Simulation summary

orthorhombic ordered Si$_{0.5}$Ge$_{0.5}$ (Fmmm), P = 2 GPa by PET-OMAD-S (machine-learned potential) -> lowest Γ-point phonon frequency excluding acoustic modes (imaginary reported as negative) 103.5 cm-1
tetragonal WGeSi (I4mm) by DFT-PBEsol (remark: without LO-TO splitting) -> highest phonon wavenumber at q = 0 (without LO–TO splitting) 370 cm-1
herzenbergite (SnS) by DFT (r2SCAN) -> distance from sulfur to the furthest atom in its first coordination sphere 2.642 angstrom
LaAuO2 (R-3m) by N12 (remark: without LO-TO splitting) -> highest phonon wavenumber at q = 0 (without LO–TO splitting) 624 cm-1
ScGaN2 (P2/m), +1.2% biaxial strain in the (100) plane by DFT-PBEsol -> volume per atom 10.5 A^3/atom
rhombohedral Mg$_2$CoCu$_3$ (R$\bar{3}$m) by DFT (r2SCAN) -> E$_{form}$ 0.04 eV atom⁻¹
cubic Ta$_2$NbPt (Fm$\bar{3}$m) by rMS-RPBEl -> D(E) averaged from about 0.2 eV below to about 0.2 eV above E$_F$ 0.952 states/eV per atom, Fermi-surface average of v$_F$ 3.515 10⁵ m/s
hcp Cd (P6$_3$/mmc), under uniaxial strain of -2.25% in the [11$\bar{2}$0] direction by DFT (r2SCAN) -> unit-cell edge length c 6.103 angstrom, theoretical density 8.281 g/cm³, mean nearest-neighbor separation 2.910 angstrom, distance from cadmium to the closest atom in its first coordination shell 2.910 angstrom [measured: unstrained Cd (distorted hcp, P63/mmc): a = 2.979, c = 5.618 Å (299 K); unstrained Cd (hcp, P63/mmc): density = 8650 kg/m³ (293 K)]
Si7C (P-4m2), at 15 GPa by SevenNet-l3i5 (machine-learned potential) (remark: doubtful: it relaxed to a cell whose proportions differ from the given one's by over 8%) -> volume per atom 15.5 A^3/atom
tetragonal PtS (P4$_2$/m) by PET-MAD-S 1.6 (machine-learned potential) -> volume per atom 17.2 A^3/atom [measured: PtS (P42/mmc): volume = 18.36 Å³/atom (diffraction)]
Zr2HfS2Se4 (P3m1), on the lattice of Zr2PtS2Se4 by HISS -> calculated minimum direct band gap 2.057 eV
monoclinic Ge$_3$S$_5$Se (Cm), +3% (001) biaxial strain, out-of-plane dimension fixed by rVV10 -> strain energy 10.95 meV per atom, mean biaxial stress (tension positive) 2.547 GPa
cubic Au$_2$Sb (Fm$\bar{3}$m) by DFT (r2SCAN) -> D(E) averaged from about 0.2 eV below to about 0.2 eV above E$_F$ 0.339 states/eV per atom, Fermi-surface average of v$_F$ 9.001 10⁵ m/s
orthorhombic Sn$_3$PtO$_8$ (Immm) by hybrid DFT (HSE06) (remark: doubtful: it includes the strain energy of another functional's geometry) -> energy of mixing ΔE$_{mix}$ (reference states: PtO$_2$ and SnO$_2$, both in space group Pnnm) 5.391 meV per atom
tetragonal CoPt$_8$ (I4/mmm), +1.5% (001) biaxial strain, out-of-plane dimension fixed by DFT-PBEsol -> total magnetic moment per atom 0.45 μ_B/atom
orthorhombic Cs$_2$AgTaSe$_4$ (Fddd) by PET-MAD-S 1.6 (machine-learned potential) -> volume per atom 35.8 A^3/atom